Calculations on beta-HgS (F-43m) with r2SCAN+D3(BJ) yield a cell volume per atom of 25.8 Å³/atom. Measurements on HgS (F-43m) find a volume of 25.05 Å³/atom (diffraction).
With PET-OMat-S (machine-learned potential), we obtain for IrPd (P4/mmm, tetragonal) a cell volume per atom of 14.8 Å³/atom.